First-principles data

| crystal | symmetry | system | functional | remark | result | experiment |
|---|---|---|---|---|---|---|
| SnSi3 | P3m1 | - | LAK | - | energy of formation 0.19 eV per atom | - |
| monoclinic PtNi3GeSi3 | Pm | - | PET-OMat-S (machine-learned potential) | - | volume 13.4 Å³ per atom | - |
| orthorhombic CsRbPt3S4 | Cmcm | - | GGA-PBEsol | - | volume 25.6 Å³ per atom | - |
| monoclinic PdNi7Si8 | Cm | (001) biaxial strain, ε = -2% | RPBE | - | density of states within about 0.4 eV of the Fermi level 0.296 states/eV per atom | - |
| orthorhombic HMnO2 | Cmcm | - | r2SCAN meta-GGA | - | volume 8.7 Å³ per atom | HMnO2 (Pnma): volume = 8.72 Å³/atom (diffraction) |
| hexagonal LiCaGa | P-6m2 | (0001) biaxial strain, ε = -2.4% | r2SCAN meta-GGA | - | strain normal to the (0001) plane 1.805 % | - |
| monoclinic Ga3P2As | Cm | Imm2 ordered phase | GFN1-xTB (tight binding) | - | volume 22.9 Å³ per atom | - |
| hexagonal Li9Tb2Co3As7 | P-6 | - | GGA-PBE | - | lattice constant a 9.855 Å; lattice constant c 3.842 Å | - |
| trigonal ZrPd4Te5Se5 | P3m1 | - | DFT-LDA | - | density of states within about 0.4 eV of the Fermi level 0.440 states/eV per atom | - |
| tetragonal In3Te2S | I4/mmm | under 1.5 GPa | r2SCAN meta-GGA | - | density of states within about 0.2 eV of the Fermi level 0.403 states/eV per atom | - |
| trigonal RuCoRh | P3m1 | - | MACE-MPA-0 (machine-learned potential) | - | energy of formation 0.13 eV per atom | - |
| barium monoferrite (BaFe2S4) | - | -1% strain applied along the [100] axis | GGA-PBE | - | largest spin moment on one atom 2.592 μB; energy relative to the unstrained cell 0.233 meV/atom; uniaxial stress, positive in tension -0.278 GPa | - |
| fcc Ag | - | - | GGA-PBE | - | elastic constant C44 41.12 GPa | C44 = 45.4 GPa (cubic, 298 K) |
| α-Fe2O3 | - | (0001) biaxial strain, ε = +1.5% | GGA-PBE | doubtful: the run may have ended in a false, metastable or unconverged electronic or spin state | hole mass (harmonic mean over directions) 1.074 m_e; largest spin moment on one atom 3.627 μB | unstrained Fe2O3 (R-3c): ordered moment = 4.22 μB (for Fe) |
| ordered W0.5Mo0.5O3 | - | ultrathin sheet | GGA-PBEsol | doubtful | electron affinity 7.92 eV | - |
| orthorhombic CsFeCrF6 | Imma | - | PBE+U | - | volume 16.7 Å³ per atom | - |
| rock-salt SnTe | Fm-3m | (001) biaxial strain, ε = -1.5% | GGA-PBEsol | - | volume 30.1 Å³ per atom | unstrained SnTe (Fm-3m): volume = 31.45 Å³/atom (diffraction) |
| cubic Cs3YBr6 | Fm-3m | under 3 GPa | GGA-PBEsol | - | volume 38.8 Å³ per atom | - |
| orthorhombic BaTiO2S | Pmm2 | (010) biaxial strain, ε = -2.4% | GW (G0W0 from LDA) | - | calculated smallest direct gap 3.191 eV | - |
| monoclinic SbBN2 | C2/m | - | DFT-LDA | - | calculated band gap 0.00 eV | - |
| CdHgSeTe | R3m | - | HSE06 hybrid DFT | - | calculated band gap 0.42 eV | - |
| rhombohedral LuAl3O6 | R3 | - | MACE-MPA-0+D3(BJ) (machine-learned potential) | - | elastic constant C44 104.0 GPa; Poisson's ratio (Hill average) 0.275; longitudinal speed of sound in a polycrystal 7.439 km/s; transverse speed of sound in a polycrystal 4.141 km/s; elastic Debye temperature 647.1 K | - |
| rhombohedral Li16Nb2N8O | R-3 | (0001) biaxial strain, ε = -1.6% | GGA-PBE | - | volume 9.5 Å³ per atom | - |
| SnSi4C5 | R3m | - | GGA-PBE | without LO-TO splitting | top optical phonon 907 cm⁻¹ | - |